When tetragonal Pt₈Ti (space group I4/mmm) (-0.5% uniaxial strain along [001]) is calculated with PET-OMat-S (machine-learned potential), the mean atomic volume is 15.4 Å³/atom. When unstrained Pt8Ti (I4/mmm) is measured, the volume is 14.96 Å³/atom (diffraction).

When orthorhombic Sn₂Rh (space group Cmce) (-1% biaxial strain in the (010) plane) is calculated with HSE, the calculated band gap E_g is 0.00 eV. Experiment gives unstrained Sn2Rh (C16, I4/mcm) a band gap of 0 eV (a metal, no gap).